First-principles data

With LDA, we obtain for hexagonal AgCuIn2Ni2 (P-6m2, hexagonal) a formation energy of 0.1 eV per atom.
Calculations on rhombohedral CaLa2MnO6 (R-3, rhombohedral) with WC yield a formation energy of -3.1 eV per atom.
With PET-MAD-S 1.6 (machine-learned potential), we obtain for monoclinic Ag2CuFr3P2 (C2/m, monoclinic) a formation energy of -0.3 eV per atom.
Calculations on TaCoSi (Pnma) with WC yield a formation energy of -0.8 eV per atom.
With LDA, we obtain for triclinic C10H10AuN2S8 (P-1, triclinic) (remark: doubtful: it includes the strain energy of another functional's geometry) a formation energy of 0.0 eV per atom.
With r2SCAN+SOC, we obtain for monoclinic S3Sc2Se3Zr2 (Pm, monoclinic) a formation energy of -1.9 eV per atom.
Calculations on tetragonal MoSi2V2 (P4/mbm, tetragonal) with r2SCAN yield a formation energy of -0.5 eV per atom.
With PET-OMAD-S (machine-learned potential), we obtain for PbZn4Te5 (R-3m) a formation energy of -0.2 eV per atom.
Calculations on rhombohedral Mg2O6ScW (R3, rhombohedral) with RPA@r2SCAN yield a formation energy of -2.8 eV per atom.
Calculations on cubic PbPdTi (F-43m, cubic) with PET-OMat-S+D3(BJ) (machine-learned potential) yield a formation energy of -0.3 eV per atom.
Calculations on tetragonal FePt3 (I4/mmm, tetragonal) with LDA yield a formation energy of -0.1 eV per atom. When FePt3 (Pm-3m) is measured, the formation enthalpy is -82.6 kJ/mol (give or take 0.024).
With PBEsol, we obtain for rhombohedral Ag3InSe2 (R32, rhombohedral) a formation energy of 0.0 eV per atom.